Calculated properties

According to DFT-PBEsol, the Fe-Co-Ni-Pd compound Fe8Co4NiPd3 (space group Pmm2) (remark: doubtful: the cell and its end members may not have kept one structure) has an energy relative to the composition-weighted average of Fe2CoNi and Fe2CoPd in their Pmma forms of 37.96 meV/atom.

According to RPBE, the (100) surface of orthorhombic PtSi (space group Pnma) (11.2 Å film) has a workfunction of 4.80 eV. As measured, PtSi (Pnma) has a work function of 5.4 eV (300 K).

According to PET-OMat-S (machine-learned potential), a neutral H interstitial in Ta2W2Se5Te3 (space group P3m1) (36-atom cell, from the pure elements) (remark: doubtful: it includes the strain energy of another functional's geometry) has a defect formation enthalpy ΔH_f of -0.96 eV.

At the DFT-r2SCAN level, a (010) slab of ordered Zr0.5Ti0.5Si (space group Pmn2_1) (6.8 Å thick layer) shows a workfunction of 2.62 eV.

According to DFT-PBE, a (11-20) slab of nickeline (nickel arsenide) (5.5 Å thick layer) has a surface energy per unit area of 1.00 J/m².

According to DFT-r2SCAN, F on the O site in stishovite (silica) (space group P4_2/mnm) (1-in-16 doping, with +1% equibiaxial strain parallel to (001)) has a calculated max. energy gap near E_F of 5.068 eV and a calculated occupied-unoccupied gap of 0.000 eV. Experimentally, undoped SiO2 (P42/mnm) has an optical gap of 8.75 eV (single crystal, 290 K, optical absorption threshold).

At the RPBE level, the Au-In-Sn compound AuInSn2 (space group P4mm) shows a N(E) within ~0.4 eV of E_F of 0.453 states/eV per atom.

According to DFT-r2SCAN, a (010) slab of ordered In0.5Ga0.25Al0.25As (space group Cm) (10.4 Å thick layer) has an ionisation energy of 5.25 eV.